Zr₂Se₃ (space group R3̄m, No. 166) by r2SCAN+D4 -> LSPR quality factor −ε′/ε″ (λ = 633 nm) 0.25, optical reflectance for 633 nm light 35 %, solar absorptance αs (flat surface) 55 %
sofiite (Zn₂(SeO₃)Cl₂) by r2SCAN+D4 (remark: without LO-TO splitting) -> highest phonon wavenumber at q = 0 (without LO–TO splitting) 837 cm-1
KTlCu2O2 (space group Imm2) by r2SCAN -> magnetic moment per atom 0.00 μ_B/atom
Bi₄Re₂O₁₃ (space group P2₁, No. 4) by GLLB-SC -> theoretical GLLB-SC direct–fundamental gap difference 0.00 eV
HfZrAu (space group I4mm) by r2SCAN -> 300 K resistivity of 8-nm-wide square nanowires calculated with the r²SCAN functional 47.0 μΩ·cm
Cu₂Al₂Si₃P₇ (space group P1, No. 1) by r2SCAN -> density 3.09 g/cc, ΔE vs. competing phases 31 meV atom⁻¹, E_coh per atom 4.14 eV atom⁻¹, electronic density of states at the Fermi level N(EF) 0.38 per eV per atom
hexagonal GeSb₄Te₇ by r2SCAN+D4 -> conduction-band effective mass 0.25 m0
RbSeO₂F (space group P2₁/m, No. 11) by G₀W₀@r2SCAN -> theoretical direct–fundamental quasiparticle gap difference (G₀W₀, electron–hole interaction neglected) 0.01 eV
CNOF₅ (space group P1, No. 1) by BSE on r2SCAN -> N K-edge XLD 24.249 Mb, energy of the first N K-edge peak below the conduction band minimum (BSE) 10 eV
RbCu₂Si (space group R3̄m, No. 166) by PBEsol -> line resistivity at 8 nm linewidth and 300 K (square cross-section) 20.5 μΩ·cm
rhombohedral ZnIn₂S₄ by r2SCAN with spin-orbit coupling -> conduction-band-edge spin splitting calculated with r²SCAN 0.000 meV, r2SCAN spin splitting at the valence band maximum 0.000 meV, Rashba parameter at the conduction band minimum (r2SCAN) 0.01 eV Å, Rashba parameter at the VBM (r2SCAN) 0.00 eV Å, r2SCAN VBM valley splitting 0.000 meV
(HF)₃(NF₃) (space group P1, No. 1) by r2SCAN+D4 -> V/N 12.2 A^3/atom
arsenopyrite-type RuSbTe by r2SCAN+rVV10 -> magnetic moment per atom 0.00 μ_B/atom
Re₈RuAl₂Si₃ (space group P4/mmm, No. 123) by time-dependent LDA -> energy of the dominant peak in the electron energy-loss spectrum from time-dependent DFT 25.7 eV
YMg3Pd2 (space group P6/mmm) by PBE -> theoretical E_gap 0.00 eV
YBr₄O(ClO₂) (space group Pc, No. 7) by r2SCAN -> theoretical E_gap 2.09 eV
Na₃AgBr₄ (space group Pm3̄m, No. 221) by r2SCAN, of the electrons alone, at long wavelengths -> optical anisotropy Δn 0.000, index of refraction 1.836
KMgN (space group P4/nmm) by HSE06 -> theoretical minimum vertical gap between the valence and conduction bands 2.43 eV, density 2.65 g/cc, ΔE vs. competing phases 254 meV atom⁻¹
Li2PtP (space group F-43m) by PBEsol -> V/N 12.2 A^3/atom
Sr2Cd3O5 (space group R3m) by r2SCAN -> V/N 16.9 A^3/atom
TiTcC₂ (space group P6₃/mmc, No. 194) by r2SCAN -> formation energy per atom -0.38 eV atom⁻¹
stibiocolumbite (NbSbO₄) by r2SCAN -> V/N 13.6 A^3/atom; vs observed: volume = 13.47 Å³/atom (diffraction)
gamma-Si3N4 (space group Fd-3m) by a calculation of effective masses (r2SCAN on HSE06's structure, without spin-orbit coupling) -> mh* along the lightest direction 0.89 m0, mh* along the heaviest direction 0.89 m0, energy separation between the highest and second-highest valence bands at the VBM k-point 0.48 eV, minimum same-k energy spacing from the lowest conduction band to the next near the conduction band minimum in r²SCAN 0.00 eV, closest approach in energy of the top valence band to the next lower band around the VBM 0.00 eV
Pb3TiO6 (space group R3) by r2SCAN -> V/N 16.9 A^3/atom
MgNiF₆ (space group R3̄, No. 148) by r2SCAN+U -> magnetic moment per atom 0.00 μ_B/atom
NiGa₂ (space group Cmcm, No. 63) by a learned potential, which relaxed it where DFT didn't -> MLIP equilibrium volume V0 14.74 A^3/atom, formation energy E_f from a purely MLIP-based relaxation -0.370 eV atom⁻¹, energy above hull (E_hull) from relaxation with only a machine learning interatomic potential 32 meV atom⁻¹
PbBi₂Se₄ (space group R3̄m, No. 166) by a symmetry test for polarity (on r2SCAN+rVV10's structure) -> intrinsic coercive field 0.0 MV/cm
K5NaO2Cl2 (space group Amm2) by HSE06 -> theoretical E_gap 2.66 eV
Ra8TiSn3O16 (space group Immm), no spin by r2SCAN -> V/N 17.1 A^3/atom
Mo₂ReAlSi₅ (space group Fmm2, No. 42) by r2SCAN -> formation energy per atom -0.47 eV atom⁻¹
PbUO₂F₄ (space group P3̄m1, No. 164) by r2SCAN -> density 6.57 g/cc, ΔE vs. competing phases 84 meV atom⁻¹, E_coh per atom 5.25 eV atom⁻¹
Re4Tc (space group P63/mmc) by r2SCAN -> density 19.14 g/cc, E_coh per atom 7.27 eV atom⁻¹, electronic density of states at the Fermi level N(EF) 0.783 per eV per atom